NiGaSn2O6 (space group R3) was studied in r²SCAN+rVV10, where its DOS within ~0.4 eV of EF equals 0.218 states/eV per atom, its spin polarization near EF equals -65.99 % and its largest local spin magnetic moment μ_spin equals 1.516 Bohr magnetons.
A ruthenium-for-iron substitution in Zr3Fe (space group Cmcm) (substitution level 1/6) was studied in hybrid DFT (HSE06), where its DOS within ~0.4 eV of EF equals 0.924 states/eV per atom.
Within DFT (r2SCAN), La2AgCu3Al4 (space group P-4m2) is found to have a DOS within ~0.4 eV of EF of 0.599 states/eV per atom.
ZrTi2V6Mn3 (space group Immm) was studied in mBEEF, where its E_f equals -0.03 eV/atom.
A (110)-oriented surface of HfCu2 (space group I4/mmm) (film thickness 6.9 Å) was studied in DFT (PBEsol), where its DOS within ~0.2 eV of EF equals 0.536 states/eV per atom.
Within OFR2, Ag2Al (space group P2/m) is found to have a DOS within ~0.4 eV of EF of 0.264 states/eV per atom.
Within HSE06+D3, a two-dimensional crystal of LiO2Cl (space group P42/ncm) (2L) is found to have a VBM depth below vacuum of 5.78 eV.
Zr2CS MAX phase was studied in DFT (PBEsol), where its volume equals 15.0 Å³/atom. When it is measured, the volume is 15.12 Å³/atom (diffraction).